First-principles data

Q: What does DFT (PBEsol) give for a (100) film of Mn2AlSi (about 8 Å thick (on the ordered crystal's own axes))?
A: The density of states within about 0.2 eV of the Fermi energy is 0.742 states/eV per atom, the electron spin polarization in an energy window around E_F is -10.94 % and the maximum local spin moment is 2.692 Bohr magnetons.

Task: estimate the HSE06 hybrid DFT result for the (10-10) surface of Pd6InBi2 (P-62m) (6.5 Å film) (remark: doubtful: it includes the strain energy of another functional's geometry).
Answer: E_surf 0.97 J m⁻²

Task: estimate the HSE06 hybrid DFT result for VPd7(1 0 0) (I4/mmm) (3.9 Å slab).
Answer: work function Φ 4.73 eV

Q: What does r2SCAN+SOC give for a lanthanum atom occupying a strontium lattice site (La_Sr) in SrY3Zn4 (P4/mmm) (1 of 4 replaced)?
A: The density of states within about 0.4 eV of the Fermi energy is 0.742 states/eV per atom.

Task: estimate the HSE06 hybrid DFT result for MgPbSe2 (R3m).
Answer: computed minimum vertical band gap 1.974 eV

Q: What does PBEsol+D3(BJ) give for ZnP2 (Pna2_1)?
A: The bulk modulus is 84 GPa.
Measurements on ZnP2 (P43212) find a bulk modulus of 62.91 GPa (listed as experimental).

Task: estimate the DFT (PBEsol) result for ZnSeF (C2).
Answer: V/N 20.8 A^3/atom

Q: What does r2SCAN meta-GGA give for TaW4Ir5 (P4/mmm)?
A: The density of states within about 0.4 eV of the Fermi energy is 0.492 states/eV per atom.